Calculated properties

| Crystal | Symmetry | Case | Functional | Result | measured |
|---|---|---|---|---|---|
| tetragonal Mg2La2Pd | I4/mmm | ε_biax = +3% in the (001) plane | DFT-r2SCAN | minimum optical phonon frequency ω_min at the Γ point (imaginary modes negative) 48.48 cm-1 | - |
| TaAl | Cmcm | - | DFT-PBEsol | minimum optical phonon frequency ω_min at the Γ point (imaginary modes negative) 56.94 cm-1 | - |
| orthorhombic ordered Ta0.5Nb0.5N | Cmc2_1 | - | DFT-PBEsol | volume 10.6 Å³/atom | - |
| monoclinic ordered In0.5Al0.5Se | Cc | - | SevenNet-l3i5 (machine-learned potential) | polycrystalline shear modulus in the Voigt-Reuss-Hill approximation 12.06 GPa; Young's modulus E in the Hill approximation 30.40 GPa; ν (Hill average) 0.260; longitudinal sound velocity v_l (polycrystalline) 2.892 km s⁻¹; polycrystalline transverse sound velocity 1.646 km s⁻¹; Debye temperature from elastic constants 179.5 K | - |
| cotunnite HfO2 | - | ε_biax = +1.2% in the (001) plane | DFT (LDA) | volume 9.6 Å³/atom | unstrained HfO2 (P21/c): volume = 11.53 Å³/atom (diffraction) |
| rhombohedral Ga3B2NSb4 | R3m | - | DFT-r2SCAN | near-Fermi-level density of states (DOS, window half-width ≈ 0.2 eV) 0.141 states/eV per atom | - |
| orthorhombic ordered Sr0.5Ca0.5PtGeSi2 | Amm2 | - | MACE-MPA-0 (machine-learned potential) | enthalpy of formation -0.64 eV atom⁻¹ | - |
| CuPN2 | I-42d | - | DFT-PBEsol | minimum optical phonon frequency ω_min at the Γ point (imaginary modes negative) 119.7 cm-1; mean clamped-ion dielectric constant 6.879; mean long-wavelength refractive index 2.623; birefringence Δn (n_e − n_o) -0.034 | - |
| tetragonal Cd2PbS2Te | I-4m2 | - | DFT-PBEsol | volume 31.1 Å³/atom | - |
| monoclinic AlB3N3As | Pm | - | DFT-PBEsol | near-Fermi-level density of states (DOS, window half-width ≈ 0.2 eV) 0.144 states/eV per atom | - |
| cubic HfSi | Fm-3m | - | DFT-r2SCAN | near-Fermi-level density of states (DOS, window half-width ≈ 0.2 eV) 0.240 states/eV per atom; average v_F 4.855 10⁵ m/s; polycrystalline shear modulus in the Voigt-Reuss-Hill approximation 52.03 GPa; Young's modulus E in the Hill approximation 137.0 GPa; elastic modulus C11 283.2 GPa; elastic modulus C12 45.16 GPa | - |
| V2NbMoSi4 | Pmm2 | - | DFT-PBEsol | calculated bandgap energy 0.00 eV | - |
| trigonal Sn3Se4Te2 | P-3m1 | at the lattice parameters of Pt3Se4Te2 | DFT-PBEsol | near-Fermi-level density of states (DOS, window half-width ≈ 0.2 eV) 0.352 states/eV per atom | - |
| CaRhF6 | R-3 | - | DFT-r2SCAN | length of lattice vector a 5.248 angstrom; cell length c 14.64 angstrom; calculated density 3.665 g/cm^3; avg. NN distance r_NN 1.958 angstrom | - |
| orthorhombic V2B3 | Cmcm | ε_biax = +1% in the (001) plane | DFT-HSE06 | near-Fermi-level density of states (DOS, window half-width ≈ 0.2 eV) 0.299 states/eV per atom; E(ε) − E(0) 3.660 meV atom⁻¹; mean in-plane normal stress in the tension-positive convention 7.101 GPa | - |
| Hf2NSe | R3m | - | TM | near-Fermi-level density of states (DOS, window half-width ≈ 0.2 eV) 0.566 states/eV per atom; average v_F 4.783 10⁵ m/s | - |